Calculated properties

With GGA-PBE, we obtain for CNTiW (space group R3m) an average volume per atom of 10.2 A^3/atom.
With GGA-PBEsol, we obtain for As3BiFe4Li4 (space group P4mm) (FM spin arrangement) an average volume per atom of 15.1 A^3/atom.
Calculations on Ca2O6PtTi (space group C2/m) ((010) in-plane biaxial strain of -1%) with MACE-MPA-0+D3(BJ) (machine-learned potential) yield an average volume per atom of 11.1 A^3/atom.
With PET-OMat-S (machine-learned potential), we obtain for CoRuSi4 (space group R-3m) (under 20 GPa pressure) an average volume per atom of 12.7 A^3/atom.
Calculations on Mg2ZnO3 (space group Immm) (-0.8% biaxial strain in the (010) plane) with GGA-PBEsol yield an average volume per atom of 9.4 A^3/atom.
With r²SCAN, we obtain for ordered Ta0.5Nb0.5C (space group P4/mmm) (under 5 GPa pressure) an average volume per atom of 11.0 A^3/atom.
Calculations on Au2InSb (space group P4/mmm) with GGA-PBEsol yield an average volume per atom of 20.8 A^3/atom.
With GGA-PBEsol, we obtain for HfO6RuSr2 (space group I4/m) an average volume per atom of 12.7 A^3/atom.
With PET-OMat-S (machine-learned potential), we obtain for CaCd6Hf (space group P4/mmm) (uniaxial strain ε = +0.8% along [100]) an average volume per atom of 23.2 A^3/atom.
Calculations on As2Ba3CaO (space group P4/mmm) with MACE-MPA-0 (machine-learned potential) yield an average volume per atom of 36.8 A^3/atom.
With GGA-PBEsol, we obtain for AgLi3Nd2 (space group R-3m) an average volume per atom of 22.1 A^3/atom.
With GGA-PBE, we obtain for Hg2Pb3Te6Zn (space group P3m1) an average volume per atom of 40.3 A^3/atom.
Calculations on InN8Sc6Y (space group Cmmm) with GGA-PBE yield an average volume per atom of 12.1 A^3/atom.
With DFT-LDA, we obtain for ordered Hf0.5Zr0.5F4 (space group C222) an average volume per atom of 11.3 A^3/atom.
With PET-OMat-S (machine-learned potential), we obtain for B2CuLiSi2 (space group P-3m1) an average volume per atom of 12.6 A^3/atom.
With GGA-PBE, we obtain for GePt2SiTi2 (space group P-4m2) ((001) in-plane biaxial strain of +1.6%) an average volume per atom of 17.7 A^3/atom.
Calculations on Mn2PdPt (space group Pmmm) (uniaxial strain ε = +3.6% along [100]) with GGA-PBEsol yield an average volume per atom of 14.1 A^3/atom.
With PET-OMat-S (machine-learned potential), we obtain for ordered Cs0.75Rb0.25Cl (space group Cmmm) (uniaxial strain ε = +2% along [010]) an average volume per atom of 36.5 A^3/atom.
With r²SCAN, we obtain for B2 MgY (space group Pm-3m) an average volume per atom of 27.7 A^3/atom. Measurements on MgY (Pm-3m) find a volume of 27.37 Å³/atom (diffraction).
With GFN1-xTB (tight binding), we obtain for luzonite-type In0.25Ga0.75As ((001) in-plane biaxial strain of +1.2%) an average volume per atom of 24.5 A^3/atom.
Calculations on Mg2GeSiN4 (space group I-4) (at 10 GPa) with GGA-PBE yield an average volume per atom of 10.9 A^3/atom.
Calculations on zinc-blende Sn0.5Ge0.5 (under 1 GPa pressure) with MACE-MPA-0 (machine-learned potential) yield an average volume per atom of 28.0 A^3/atom.
With rev-vdW-DF2, we obtain for Ge3Sc2Te6 (space group R3m) an average volume per atom of 28.4 A^3/atom.
Calculations on CsCl-type AuLi (space group Pm-3m) ((111) in-plane biaxial strain of +2%) with PW91 yield an average volume per atom of 15.9 A^3/atom.
With GGA-PBEsol, we obtain for BCoFe (space group Ima2) ((001) in-plane biaxial strain of -0.75%) an average volume per atom of 8.5 A^3/atom.
With GGA-PBEsol, we obtain for AlAs4Ga6P3 (space group R3m) an average volume per atom of 21.6 A^3/atom.
With GGA-PBE, we obtain for As2GaIn3Sb2 (space group R3m) (uniaxial strain ε = +0.5% along [11-20]) an average volume per atom of 31.5 A^3/atom.
Calculations on cubic double perovskite MgO6Sr2W ((001) in-plane biaxial strain of +2.4%) with GGA-PBEsol yield an average volume per atom of 12.7 A^3/atom.
With PET-OMat-S (machine-learned potential), we obtain for ordered Ta0.5Nb0.5Si (space group Immm) an average volume per atom of 15.9 A^3/atom.
Calculations on ordered ZnS0.8Te0.2 (space group I-4m2) with PET-OMat-S (machine-learned potential) yield an average volume per atom of 21.9 A^3/atom.
With SevenNet-l3i5 (machine-learned potential), we obtain for EuGeSb2 (space group P3m1) (remark: doubtful: it relaxed to a cell whose proportions differ from the given one's by over 8%) an average volume per atom of 37.4 A^3/atom.
Calculations on Ta (space group Im-3m) with revPBE yield an average volume per atom of 18.5 A^3/atom. Experiment gives Ta (Im-3m) a volume of 18.01 Å³/atom (diffraction).